DFT results

| Formula | Symmetry | Case | expt. | Theory | Remark | Result |
|---|---|---|---|---|---|---|
| ordered Sc0.5In0.5N | R-3m | -4.5% uniaxial deformation along [0001] | - | MACE-MPA-0 (machine-learned potential) | - | cell volume per atom 12 Å³ per atom |
| 2H-SnS2 | P-3m1 | - | formation enthalpy = -154 kJ/mol (298 K) | PBE+D3 | - | formation energy from the elements -0.5 eV/atom |
| AgCu2Sb | F-43m | at 6 GPa | - | r2SCAN | - | lowest Γ-point phonon frequency excluding acoustic modes (imaginary reported as negative) 63.27 1/cm |
| rhenium hexachloride (ReCl6) | R-3 | -2% uniaxial deformation along [0001] | - | rev-vdW-DF2 | - | net magnetic moment μ 0.1 μB/atom |
| GaIn5As2P4 | P1 | - | - | PBE+D3 | - | hole conductivity effective mass (directional harmonic mean) 0.107 m₀ |
| LiSbSe2 | R-3m | - | - | PBE+D3 | without LO-TO splitting | highest phonon wavenumber at q = 0 (without LO–TO splitting) 247 1/cm |
| tantalum vanadium nitride TaVN2 | P-6 | at 1.5 gigapascals | - | PBE | - | mean density of states in a window of roughly ±0.4 eV centred on EF 0.243 states/eV per atom |
| yttrium manganese silicide YMn4Si4 | P4_2/n | - | - | PBE | - | maximum site-projected spin moment 0.280 Bohr magnetons |
| alpha-quartz-type gallium orthoarsenate | - | - | volume = 13.61 Å³/atom (173 K, diffraction) | PBEsol | - | cell volume per atom 14 Å³ per atom |
| ordered Sn0.875Si0.125 | P3m1 | -0.75% isotropic strain within the (10-10) plane | - | r2SCAN+D3(BJ)-ATM | - | energy difference ΔE with respect to the unstrained lattice 1.178 meV per atom; mean in-plane stress (negative in compression) -0.776 GPa |
| lanthanum iron aluminum oxide La3FeAl2O9 | P4/mmm | -1.2% isotropic strain within the (001) plane | - | PBEsol | - | unit-cell parameter a 3.730 Å; lattice parameter c 11.50 Å; volumetric mass density 6.962 g/cc; mean distance to the closest neighbouring atom 2.027 Å; d_min(O–first shell) 1.865 Å; maximum first-shell O–neighbour separation r_max 1.946 Å |
| ordered Sn0.5Ge0.5O2 | I4_1/a | - | - | SevenNet-l3i5 (machine-learned potential) | - | formation energy from the elements -1.5 eV/atom |
| Ti-Au-In compound Ti2Au3In3 | Amm2 | - | - | SevenNet-l3i5 (machine-learned potential) | - | cell volume per atom 19 Å³ per atom |
| PdPtSe2S2 | - | sheet, +1.5% uniaxial strain along a shortest lattice vector | - | HSE06@PBE | - | conduction band minimum below the vacuum level 4.0 eV |
| magnesium iridium oxide MgIr4O8 | R3m | - | - | PBEsol | - | calculated band gap 0.0 eV |
| hafnium silicon selenide (HfSiSe) | P4/nmm | -1% isotropic strain within the (001) plane | - | PBEsol | without LO-TO splitting | highest phonon wavenumber at q = 0 (without LO–TO splitting) 341 1/cm |